First-principles data

formula; symmetry; case; theory; remark; result; expt.
FeCoRuGe; P3m1, no. 156; P3m1 site ordering, fraction of unlike pairs = 67%; PET-OMat-S (machine-learned potential); -; energy relative to the P3m1 order with 33% unlike pairs 3.391 meV/atom; -
BaZn2; Imma, no. 74; -; MACE-MPA-0 (machine-learned potential); -; energy of formation -0.2 eV per atom; -
TiRh7; Fm-3m, no. 225; under biaxial strain of -1% in the (110) plane; SevenNet-l3i5 (machine-learned potential); -; "energy relative to the unstrained cell 3.794 meV/atom; mean in-plane stress, positive in tension -4.287 GPa"; -
trirutile zinc tantalate; -; under biaxial strain of +1.5% in the (100) plane; DFT (PBEsol); -; volume 12 Å³ per atom; unstrained ZnTa2O6 (Pbcn): volume = 11.32 Å³/atom (diffraction)
V2NbGa2; P4/mbm, no. 127; -; SCAN+rVV10; -; density of states within about 0.2 eV of the Fermi level 0.488 states/eV per atom; -
Bi4Sc4Se8TeS3; Pm, no. 6; -; r2SCAN+D3(BJ); doubtful: it includes the strain energy of another functional's geometry; energy of formation -1.2 eV per atom; -
PbHg3SSe3; P3m1, no. 156; -; PET-OMAD-S (machine-learned potential); -; volume 30 Å³ per atom; -
Sn2Zn3Se2Te3; Imm2; -; PET-OMAD-S (machine-learned potential); without LO-TO splitting; top optical phonon 161 cm⁻¹; -
CuSn2; Fm-3m, no. 225; -; HSE12s; -; bulk modulus 65 GPa; -
Zr4Ti4Ag3Au; I4mm, no. 107; -; DFT (PBEsol); -; volume 18 Å³ per atom; -
ordered Sr0.5Ca0.5Se2; P4/mmm, no. 123; -; SevenNet-l3i5 (machine-learned potential); -; volume 29 Å³ per atom; -
Ti6ZnGa; Pm-3, no. 200; (001) plane strained biaxially by +4.5%, remaining dimensions unchanged; DFT (r2SCAN); -; computed band gap 0.0 eV; -
AlSi4Mo5; P4/mmm, no. 123; -; DFT-LDA; doubtful: it includes the strain energy of another functional's geometry; energy of formation -0.1 eV per atom; -
C13H10N4O5; C2; -; r2SCAN+D3(BJ)-ATM; -; volume 10 Å³ per atom; volume = 9.89 Å³/atom (120 K, diffraction)
InB2N3; P63/m; at 3 GPa; vdW-DF2; -; mean electron mass 0.33 electron masses; -
MoPtAu; Cmmm, no. 65; -; PET-OMat-S (machine-learned potential); -; "shear modulus (Hill average) 52.53 GPa; Young's modulus (Hill average) 143.9 GPa; Poisson's ratio (Hill average) 0.370; longitudinal speed of sound in a polycrystal 3.909 km/s; transverse speed of sound in a polycrystal 1.776 km/s; elastic Debye temperature 235.5 K"; -
ZrMo2Se4Te2; Cm, no. 8; -; rVV10; -; volume 24 Å³ per atom; -
ordered Sn1.5Ge1.5Pb; R3m, no. 160; -; DFT (PBEsol); -; density of states within about 0.2 eV of the Fermi level 0.134 states/eV per atom; -
CuAl3P2S2; P-4m2; on the lattice of CuAl3P2Se2; hybrid DFT (HSE06); -; computed band gap 2.4 eV; -
Fe5Al6; Immm, no. 71; under biaxial strain of -1% in the (010) plane; EAM (force field); -; volume 15 Å³ per atom; -
AlHf2NbO8; I-4m2, no. 119; under biaxial strain of -2.4% in the (001) plane; DFT (PBEsol); -; volume 12 Å³ per atom; -
NaClF6; R-3m, no. 166; -; BEEF-vdW; doubtful; hole mass (harmonic mean over directions) 4.455 m_e; -
Y2PdAg; Fm-3m; -; hybrid DFT (HSE06); -; volume 23 Å³ per atom; -
PdNi2In; P4/mmm, no. 123; -; DFT (PBEsol); -; "longitudinal speed of sound in a polycrystal 5.005 km/s; transverse speed of sound in a polycrystal 2.492 km/s; elastic Debye temperature 348.7 K"; -